Calculated properties

Q: What does rVV10 give for WMoSe2Te2 (P3m1) (+2.25% biaxial strain in the (0001) plane, other dimensions held)?
A: The lowest ω_opt(Γ) (< 0 if imaginary) is 12.67 cm⁻¹.

Task: estimate the DFT (PBEsol) result for TiO2 (titanium(IV) oxide) (P6_222, #180) (at 6 GPa).
Answer: atomic volume 18.3 Å³/atom
In the lab, TiO2 (P42/mnm) at ambient pressure shows a volume of 10.38 Å³/atom (diffraction).

Q: What does DFT-LDA give for ZrTi3Si8 (Amm2)?
A: The N(E) within ~0.4 eV of EF is 0.300 states/eV per atom.

Task: estimate the PET-OMat-S+D3(BJ) (machine-learned potential) result for Cd2SeTe (R3m, #160) (-1.2% biaxial strain in the (0001) plane).
Answer: lowest ω_opt(Γ) (< 0 if imaginary) 24.84 cm⁻¹